compound  symmetry  system  functional  remark  theoretical minimum direct band gap [eV]  measured
ScAlO3 perovskite  Pnma  (001) surface, 9.9 Å film  HSE06  -  5.155  -
Hf2SSe3  C2/m  -  HSE06@PBE  -  1.193  Hf2SSe3 (alloy, P-3m1): band gap = 1.35 eV (300 K, optical absorption edge)
chalcopyrite ZnGeP2(110) surface  I-42d  7.8 Å thin film  HSE06  -  1.797  bulk ZnGeP2 (chalcopyrite, I-42d): smallest direct gap = 2.37 eV (300 K, A transition, pseudodirect material)
orthorhombic MgSiN2(010) surface  -  16.2 Å thin film  PBE0@PBE  -  5.318  MgSiN2 (Pna21): smallest direct gap = 6.35 eV (film, optical transmittance)
SnSi3(010) surface  Fmm2  d_slab = 9.6 Å, hydrogen termination  HSE06@PBE  -  1.514  -
wurtzite MgO(10-10) surface  P63mc  14.3 Å thin film  HSE06@PBE  -  4.656  bulk MgO (Fm-3m): band gap = 7.8 eV (direct)
ZnTe  -  film, in (10-10) orientation,, t ≈ 7 Å, outermost Te atoms replaced with Se  HSE06  -  2.868  -
TaNbO5(010) surface  P21/m  3.9 Å thin film  LDA  -  2.649  -
InGaAs2(100) surface  Pmn21  12.4 Å thin film  PBEsol  -  0.897  bulk Ga0.5In0.5As (alloy, F-43m): band gap = 0.81 eV
BaAg2TiS4  I222  -  HSE06  -  1.256  -
ZrO2  P42/nmc  (100) surface, 3.6 Å film  HSE06  -  5.255  ZrO2 (tetragonal, P42/nmc): smallest direct gap = 5.87 eV (film, nanostructure, 5 nm layers in Al2O3 nanolaminate, Al2O3 absorption subtracted, optical transmission and reflection)
MgTe  -  film, in (10-10) orientation,, t ≈ 7 Å, outermost Te atoms replaced with S  HSE06  -  2.203  -
CdHgSe2(11-20) surface  P3m1  8.8 Å thin film  HSE06  -  1.831  -
wurtzite CdTe  P63mc  (10-10) surface, 4.0 Å film  HSE06@PBE  -  2.480  CdTe (P63mc): band gap = 1.47 eV (film, UV-Vis absorption)
YInSSe2  R3m  -  GLLB-SC  -  2.813  -
scheelite CaWO4(001) surface  -  8.6 Å thin film  HSE06@PBE  -  5.812  -
zinc-blende CdO  -  -  HSE06  -  0.999  CdO (rocksalt, Fm-3m): smallest direct gap = 2.3 eV (optical band gap)
Pb6SSe5(010) surface  C2/m  19.7 Å thin film  HSE06@PBE  -  0.732  -
GaSe  P-6m2  sheet, 1 layer  HSE06@PBE  -  2.954  bulk GaSe (2H epsilon layered hexagonal, P-6m2): smallest direct gap = 2.02 eV (300 K, optical absorption)
YScInN3(11-20) surface  P3m1  6.7 Å thin film  PBE  -  0.893  -
3R-WS2  R3m  sheet, 1 layer  PBE+D3(BJ)  -  1.927  bulk WS2 (3R, R3m): smallest direct gap = 2.06 eV (77 K, A exciton transition energy, exciton binding not added)
ScGaAlN3  Imm2  -  PBEsol  -  2.020  -
In2Ga3P5  Cm  -  PBE  -  0.933  Ga0.6In0.4P (alloy, F-43m): optical gap = 1.85 eV (approximate, 3.5-4 nm film made by ion implantation on GaP(111), optical absorption)
CaZnBiF(100) surface  P4/nmm  8.4 Å thin film  PBEsol  doubtful: the gap is so narrow that the bands may be crossed or inverted  0.118  -
antifluorite Na2Te  -  -  HSE06@PBE  -  2.741  -
CaH2(110) surface  Fm-3m  17.1 Å thin film  HSE06  -  1.442  -
ZrSnO4(001) surface  I41/amd  3.4 Å thin film  PBE0@PBE  -  2.326  -
Hf3SSe5  Cm  sheet, 1 layer  PBE  -  0.997  -
Al3P2As  P3m1  -  LDA  -  2.287  -
chalcopyrite CuGaSe2(110) surface  -  8.0 Å thin film  HSEsol  -  1.969  bulk CuGaSe2 (chalcopyrite, I-42d): band gap = 1.68 eV (300 K)
HfNF  F-43m  -  AM05  -  4.149  -
MgInAlO4  R3m  -  PBEsol  -  2.784  -